Formula & Space group & Theory & Atomic volume [Å³ per atom] & observed \\
\hline
BaSr2O3 & P-3m1 & MACE-MPA-0 (machine-learned potential) & 18.9 & - \\
orthorhombic CdZn$_3$S$_3$Se & Amm2 & PBE+D3 & 21.8 & - \\
orthorhombic BiPdRbCsAs & Amm2 & DFT (LDA) & 32.8 & - \\
monoclinic PtTiSi$_2$ & P2$_1$/m & PET-OMAD-S (machine-learned potential) & 15.3 & - \\
monoclinic calcium bromide chloride (CaBrCl) & P2/m & DFT (LDA) & 28.3 & - \\
monoclinic PdAgCo$_5$ & P2$_1$/m & EAM (force field) & 12.7 & - \\
hexagonal Pd$_2$TeSe & P$\bar{6}$m2 & DFT-PBEsol & 19.5 & - \\
Nb2AsP & Imm2 & DFT-PBEsol & 16.4 & - \\
tetragonal ZrTiHf$_2$O$_8$ & P$\bar{4}$2m & DFT-r2SCAN & 10.7 & - \\
15R-zinc sulphide & - & DFT-PBEsol & 19.2 & volume 19.85 Å³/atom (15-layer polytype, diffraction) \\
triclinic Ga$_2$InAl$_3$As$_6$ & P1 & DFT-PBE & 24.5 & - \\
rhombohedral Zn$_3$Cd$_2$S$_4$Se & R3m & DFT-PBE & 23.2 & - \\
cubic ZnMgCs$_2$F$_6$ & Fm$\bar{3}$m & PET-MAD-S 1.6 (machine-learned potential) & 14.8 & - \\
NbMoN2 & P-6m2 & DFT-PBEsol & 10.3 & - \\
orthorhombic Al$_2$Ni$_2$CoTi & Amm2 & DFT-r2SCAN & 12.3 & - \\
monoclinic SnHfS$_4$ & P2$_1$ & PET-OMAD-S (machine-learned potential) & 21.1 & - \\
Mn2Co & Fmmm & DFT-PBEsol & 10.6 & - \\
Sn2Si4C3Ge3 & Cm & PET-OMat-S (machine-learned potential) & 17.4 & - \\
monoclinic Bi$_2$Sb$_2$S$_3$TeSe$_2$ & Cm & PBE+D3(BJ) & 26.3 & - \\
monoclinic Mg$_4$I$_5$Br$_3$ & Cm & PET-OMAD-S+D3(BJ) (machine-learned potential) & 28.9 & - \\
K2PdF4 & I4/mmm & PET-MAD-S 1.6 (machine-learned potential) & 17.1 & - \\
rhombohedral boron subphosphide (B$_6$P) & R$\bar{3}$m & DFT-PBE & 8.8 & - \\
orthorhombic Al$_2$Mg & Cmmm & EAM (force field) & 18.2 & - \\
Zn3CdO4 & Pm-3m & optB88-vdW & 11.0 & - \\